First-principles data

GaSiI3 (P21/m) by r2SCAN+rVV10 => volume 36 Å³/atom
SrEu₂Cl₆ (Immm, no. 71) by r²SCAN => volume 28 Å³/atom
NaSiH₃ (P6₃mc, no. 186) by r²SCAN => volume 18 Å³/atom
LaRu₃SiB (P6̄m2, no. 187) by r²SCAN => volume 15 Å³/atom
CaSn2Cl6 (P3) by optB86b-vdW => volume 26 Å³/atom
Lu₂HfO₅ (C2/c, no. 15) by GGA-PBE => volume 14 Å³/atom
Na₄CaP₂ (R3̄m, no. 166) by r²SCAN => volume 22 Å³/atom
Lu₂IrIn (Fm3̄m, no. 225) by r²SCAN => volume 21 Å³/atom
Mn₂TiO₆ (P1, no. 1) by r2SCAN+rVV10 => volume 10 Å³/atom
Zr₂Cu₅ (R3̄m, no. 166) by r²SCAN => volume 15 Å³/atom
RbSnBSe₃ (Cm, no. 8) by r2SCAN+rVV10 => volume 31 Å³/atom
Ac₂Pt₃Si (P6/mmm, no. 191) by r²SCAN => volume 24 Å³/atom
Cs₃InSn₄ (Cmcm, no. 63) by r²SCAN => volume 49 Å³/atom
NaPd4P2 (P4/nmm) by r2SCAN+rVV10 => volume 15 Å³/atom
Li₃AgNb₂O₄ (R3̄m, no. 166) by r²SCAN => volume 11 Å³/atom
CoMn₃Se₄ (I4̄2m, no. 121) by r2SCAN+rVV10 => volume 24 Å³/atom
RbNaHgCl4 (Ama2) by r2SCAN+rVV10 => volume 29 Å³/atom
PbLuAgF₆ (P6̄2c, no. 190) by PBE0 => volume 14 Å³/atom
(S₄)(BBr₄)₂ (P1̄, no. 2) by r2SCAN+rVV10 => volume 27 Å³/atom
LiBeN (P6̄m2, no. 187) by r2SCAN+rVV10 => volume 11 Å³/atom; vs expt.: LiBeN (P21/c): volume 8.58 Å³/atom (diffraction)
CeZnPO (R-3m) by r2SCAN+rVV10 => volume 18 Å³/atom
LiI (P3m1) by HSE => volume 33 Å³/atom; vs expt.: LiI (Fm-3m): volume 27.00 Å³/atom (diffraction)
La₂BiSb (R3̄m, no. 166) by r2SCAN+rVV10 => volume 36 Å³/atom
CeRu₅Al₄ (C2/m, no. 12), spin-restricted by r²SCAN => volume 14 Å³/atom
GaCr₃S₆ (R3, no. 146) by r²SCAN => volume 17 Å³/atom
kyanite (Al₂SiO₅) by r2SCAN0 => volume 9 Å³/atom; vs expt.: volume 9.17 Å³/atom (diffraction)
Th(PO₄)I (Cmcm, no. 63) by r2SCAN+rVV10 => volume 17 Å³/atom
RhTe₃ (Im3̄, no. 204) by r2SCAN+rVV10 => volume 27 Å³/atom
BiF5 (C2221) by r2SCAN+D4 => volume 14 Å³/atom; vs expt.: BiF5 (I4/m): volume 15.26 Å³/atom (diffraction)
UNpB4 (P6/mmm) by r²SCAN => volume 11 Å³/atom
YMnV2O6 (Pmc21) by r²SCAN => volume 11 Å³/atom
HoO(OH) (Pmn2₁, no. 31) by r2SCAN+rVV10 => volume 11 Å³/atom